Calculated properties

| Compound | Space group | experiment | Theory | Remark | Volume [Å³/atom] |
|---|---|---|---|---|---|
| Al4Co4Ni4CuAg3 | Immm | - | HSE03 | doubtful: it relaxed to a cell whose proportions differ from the given one's by over 8% | 13 |
| TiPt4Au4 | Cm | - | SevenNet-0 (machine-learned potential) | - | 17 |
| Rh | R-3m | Rh (Fm-3m): volume 13.75 Å³/atom (diffraction) | DFT (PBEsol) | - | 14 |
| RbNdS2 | R-3m | volume 29.06 Å³/atom (293 K, diffraction) | PET-OMat-S (machine-learned potential) | - | 30 |
| Zr2Nb3TaGe4 | Pm | - | SevenNet-l3i5 (machine-learned potential) | - | 18 |
| HfNiSi | R-3m | - | r²SCAN+rVV10 | - | 16 |
| TaAuAl | P4/nmm | - | DFT (r2SCAN) | - | 17 |
| Ca6SeTe5 | C2/m | - | DFT (PBEsol) | - | 30 |
| SrBiO2Br | P21/m | SrBiO2Br (Cmcm): volume 20.88 Å³/atom (diffraction) | hybrid DFT (HSE06) | - | 23 |
| CsKCdPbO4 | P2/m | - | DFT (r2SCAN) | - | 17 |
| Sr8S2Te5Se | Immm | - | hybrid DFT (HSE06) | - | 34 |
| Cu3AsSe4 | Pmn21 | - | SevenNet-0 (machine-learned potential) | - | 22 |